DFT results

Calculations on a neutral W-on-Te antisite in a sheet of WTe2 (36-atom cell) with PBEsol yield a WF of 3.96 eV. With LDA, we obtain for Sr<sub>7</sub>Mg [P-6m2] a formation energy of 0.02 eV per atom. With optB88-vdW, we obtain for Sb substituting for Ge (site 3 of 5) in WGeSi [Cm] (6.67% Sb) a density of states within about 0.4 eV of the Fermi energy of 0.198 states/eV per atom. Calculations on TiGeSi [Fdd2] with PBEsol yield a lattice constant a of 4.879 Å, a lattice parameter b of 8.620 Å, a c-axis lattice parameter of 8.349 Å, a mass density of 5.621 g/cm^3, an average distance from each atom to its closest neighbor of 2.569 Å and a shortest interatomic distance of 2.569 Å. With LDA, we obtain for a 2D sheet of SnGeBi<sub>4</sub>Se<sub>8</sub> [Cm] (1 layer) (remark: doubtful: it includes the strain energy of another functional's geometry) a formation energy of -0.33 eV per atom. Calculations on HfTiN<sub>2</sub> (1 1 0) [P4/mmm] (6.6 Å film) with PBEsol yield a density of states within about 0.2 eV of the Fermi energy of 0.412 states/eV per atom. With r2SCAN+D4, we obtain for wurtzite mercury sulfide (10-10) (14.4 Å film) a theoretical energy gap of 0.54 eV. Measurements on bulk HgS (P3121) find a band gap of 2.0 eV (red form). Calculations on the (0 1 0) surface of tantalum pentoxide (Ta<sub>2</sub>O<sub>5</sub>) [Cmmm] (19.7 Å film) with HSE06@PBE yield a theoretical smallest direct gap of 3.863 eV. When bulk Ta2O5 (Amm2) is measured, the band gap is 4.0 eV (powder, diffuse reflectance).